Ni3(P2O7)2 (P1) / r2SCAN+U / average volume per atom: 11.4 A^3/atom
La2Cu3Ga4Sn (P-4m2) / DFT (r2SCAN) / average volume per atom: 19.4 A^3/atom
Ti3AuC (P2_1/m) / DFT (r2SCAN) / average volume per atom: 14.7 A^3/atom
In6Ga5Sn (C2/m) / DFT (r2SCAN) / average volume per atom: 23.5 A^3/atom
Ti3Zn2Al2 (Immm) / DFT (r2SCAN) / average volume per atom: 15.8 A^3/atom
C17H15CuNO4 (P-1) / r2SCAN+rVV10 / average volume per atom: 9.5 A^3/atom
CsNpPuCl6 (C2/c) / r2SCAN+rVV10 / average volume per atom: 36.8 A^3/atom
CrV2S4 (C2/m) / DFT (r2SCAN) / average volume per atom: 16.4 A^3/atom
BaScAu2Sb2 (P-3m1) / r2SCAN+rVV10 / average volume per atom: 25.8 A^3/atom
TlInCl3 (P-3) / r2SCAN+rVV10 / average volume per atom: 29.7 A^3/atom
Cs3Pa3ZrTe8 (R-3m) / r2SCAN+rVV10 / average volume per atom: 40.2 A^3/atom
NiAs-type CrSb / DFT (r2SCAN) / average volume per atom: 20.9 A^3/atom; vs expt.: volume = 19.88 Å³/atom (diffraction)
Ni5AlAs2 (Immm) / DFT (r2SCAN) / average volume per atom: 12.6 A^3/atom
Ba6PdAg2 (P2_1/c) / DFT (r2SCAN) / average volume per atom: 45.9 A^3/atom
Rb2MnCl2F4 (I4/mmm) / r2SCAN+U / average volume per atom: 20.0 A^3/atom
HoGaO3 (Pnma) / DFT (r2SCAN) / average volume per atom: 10.8 A^3/atom
Hf3TaFe4 (P4/mmm) / DFT (r2SCAN) / average volume per atom: 15.2 A^3/atom
Zr2TiNi2Pd2As4 (Pm) / DFT (r2SCAN) / average volume per atom: 16.7 A^3/atom
RbCoPuS3 (Cmcm) / DFT (r2SCAN) / average volume per atom: 25.4 A^3/atom
Mn8Co (I4/mmm) / DFT (r2SCAN) / average volume per atom: 14.1 A^3/atom
Sr2MnCrN4 (Pmmn) / DFT (r2SCAN) / average volume per atom: 14.7 A^3/atom
BaMg9In2 (I4_1/amd) / DFT (r2SCAN) / average volume per atom: 25.4 A^3/atom
Sc4NiRh2Au (R-3m) / DFT (r2SCAN) / average volume per atom: 17.1 A^3/atom
MgAuZn4 (Cmcm) / DFT (r2SCAN) / average volume per atom: 16.2 A^3/atom
K4PbCl6 (R-3c) / r2SCAN+rVV10 / average volume per atom: 29.9 A^3/atom
Ru2ZrSn (P4/mmm) / DFT (r2SCAN) / average volume per atom: 16.6 A^3/atom
KLiGaI3 (P2_1/m) / r2SCAN+rVV10 / average volume per atom: 37.6 A^3/atom
KCoRhSe3 (P2_1/m) / DFT (r2SCAN) / average volume per atom: 23.0 A^3/atom
Nb5Ir (Cmmm) / DFT (r2SCAN) / average volume per atom: 17.2 A^3/atom
YV2Ir2 (I4/mmm) / DFT (r2SCAN) / average volume per atom: 18.0 A^3/atom
Cs2PbPuSe4 (P2/m) / r2SCAN+rVV10 / average volume per atom: 34.0 A^3/atom
V10Si6N (P-31m) / DFT (r2SCAN) / average volume per atom: 12.3 A^3/atom